Simulation summary

YIr3P (space group I4mm) was studied in the bands' velocities (r2SCAN, with PBEsol's spin-orbit correction), where its r2SCAN plasma frequency equals 3.29 eV.
hcp Ru(0001) was studied in r2SCAN meta-GGA, where its surface energy equals 2.84 J m-2.
Li4FeSbO6 (space group C2) was studied in r2SCAN+U (remark: without LO-TO splitting), where its highest Γ-point phonon frequency equals 649 cm-1.
Hf2AlC MAX phase (space group P63/mmc) was studied in r2SCAN meta-GGA, where its cell volume per atom equals 16.6 Å³/atom.
Within strained cells' stresses (r2SCAN), LaAsP4 (space group #11) is found to have a P-wave modulus M as provided to AMSET of 100 GPa.
Within r2SCAN+rVV10, Hg2TeS (space group #156) is found to have a net magnetic moment μ of 0.00 μB per atom.
SrNdAlO4 (space group #107) was studied in an optimally tuned hybrid (PBE-based) (remark: 4f levels left out), where its min. direct gap minus E_g (optimally tuned hybrid DFT) equals 0.28 eV, its tuned short-range Hartree–Fock exchange fraction equals 27.2 % and its position variance ⟨r²⟩ − ⟨r⟩² of the tuning Wannier function equals 1.31 Å².
ErCu3S3(0001) (space group #148) was studied in r2SCAN meta-GGA (remark: 4f levels left out), where its E_vac − E_VBM equals 4.39 eV.
Sr2CdBr6 (space group #14) was studied in r2SCAN+rVV10, where its K_0 equals 27 GPa.
Within r2SCAN meta-GGA, Ga2AlP3 (space group #119) is found to have a theoretical density of 3.52 g/cm^3, an energy relative to the most stable decomposition products of 3 meV/atom and an atomization energy per atom of 3.83 eV atom⁻¹.
SrSi2 (space group P6/mmm) was studied in r2SCAN meta-GGA, where its formation enthalpy equals -0.36 eV atom⁻¹. When SrSi2 (I41/amd) is measured, the formation enthalpy is -0.4177 eV/atom (298 K, Knudsen effusion mass spectrometry and weight loss).
BaZnO2 (space group #152) was studied in PBEsol, with HSE06's band energies, where its electron weighted mobility μ_w (mobility × DOS mass^(3/2)) equals 16 cm²/Vs and its electron mobility along the c axis equals 72 cm²/Vs.
SmAsTe (space group #62) was studied in r2SCAN+rVV10, where its shear modulus equals 47 GPa and its elastic modulus equals 115 GPa.
Cu2InAlS4 (space group #82) was studied in r2SCANh, where its calculated lowest direct bandgap equals 1.94 eV, its calculated E_gap with SO coupling equals 1.92 eV, its theoretical density equals 4.17 g/cm^3 and its energy relative to the most stable decomposition products equals 4 meV/atom.
Within r2SCAN+U, Gd2MoO6 (space group #15) is found to have a MFP above which phonons contribute half of κ_L at room temperature from the Boltzmann transport equation with r²SCAN+U of 26.2 nm, a four-phonon contribution to the total scattering rate of heat-carrying phonons at room temperature (BTE, r2SCAN+U) of 4.7 % and a gain in phonon thermal conductivity at room temperature with a single isotope per element (r2SCAN with a Hubbard U) of 0.4 %.
Ge2Te3 (space group #12) was studied in r2SCAN meta-GGA, where its theoretical density equals 4.61 g/cm^3, its energy relative to the most stable decomposition products equals 20 meV/atom and its atomization energy per atom equals 2.95 eV atom⁻¹.